First-principles data

Within MS2, KOsAlH6 (#149) (remark: doubtful: it includes the strain energy of another functional's geometry) is found to have an E_form of -0.2 eV per atom. CdBi2O6 (#162) was studied in MACE-MPA-0 (machine-learned potential), where its E_form equals -1.0 eV per atom. Within r2SCAN, BaAg2HfSe4 (#23) is found to have an average volume per atom of 28 Å³ per atom. Within MACE-MPA-0+D3(BJ) (machine-learned potential), Cs3AuGe4 (Pmmn) is found to have an average volume per atom of 36 Å³ per atom. When it is measured, the volume is 35.69 Å³/atom (diffraction). Within PBEsol, IrNi5 (#12) (+0.8% strain applied along the [001] axis) is found to have a distance from Ir to its farthest first-shell neighbor of 2.523 Å and a mean ε_trans of -0.240 %. YTaO4 (#36) was studied in r2SCAN, where its hole effective mass mh* harmonically averaged over directions equals 2.112 m0. Ta6O (#12) (at a pressure of 9 GPa) was studied in r2SCAN, where its mean density of states in a window of roughly ±0.4 eV centred on EF equals 0.577 states/eV per atom. Within PBEsol, Co4Rh5Zn (#123) (+1% strain applied along the [100] axis) is found to have a net spin moment of 0.8 μB per atom. Within TM, HfMn3Ga8 (#156) is found to have a calculated band gap Eg of 0.0 eV. Within HSE06, BeZn5S4Te2 (#146) is found to have a calculated lowest direct bandgap of 2.214 eV and a median energy of optical excitations of 6.681 eV. Within GAM, LiNbRuPb (#216) (remark: without LO-TO splitting) is found to have a highest Γ-point phonon frequency of 425 cm-1. Cs2InSb (#11) (+1% strain along the [010] axis, no transverse cell relaxation) was studied in RS-DDH, where its calculated band gap Eg equals 0.9 eV.